Simulation summary

hybrid DFT (HSE06) predicts that Ca2SeS2 (C2/m, #12) has a computed E_g (direct) of 1.846 eV.
DFT (PBEsol) predicts that Sn4PbTe5 (I4, #79) (remark: doubtful: the gap is so narrow that the bands may be crossed or inverted) has a computed E_g (direct) of 0.045 eV.
hybrid DFT (HSE06) gives CuAlSn2O6 (R3, #146) (at 8 GPa) (remark: doubtful) a computed E_g (direct) of 1.296 eV.
optB86b-vdW predicts that SrPb5Te6 (C2/m, #12) (on the lattice of SrCa5Te6) has a computed E_g (direct) of 1.029 eV.
DFT-LDA gives ZnHgO2 (C2/c, #15) (-3% biaxial strain in the (001) plane) a computed E_g (direct) of 0.867 eV.
In experiments on unstrained HfO2 (monoclinic, P21/c), the smallest direct gap is 5.61 eV (powder, 300 K, diffuse reflectance). hybrid DFT (HSE06) gives monoclinic hafnium oxide (P2_1/c, #14) (+3% uniaxial strain along [001], other dimensions held) a computed E_g (direct) of 5.795 eV.
hybrid DFT (HSE06) gives MgBeSn2As4 (I-4, #82) a computed E_g (direct) of 1.246 eV and an orientationally averaged effective hole mass (harmonic average) of 0.190 m_0.
hybrid DFT (HSE06) gives CdInGaSe2Te2 (C2, #5) (+2.4% uniaxial strain along [001]) a computed E_g (direct) of 1.750 eV.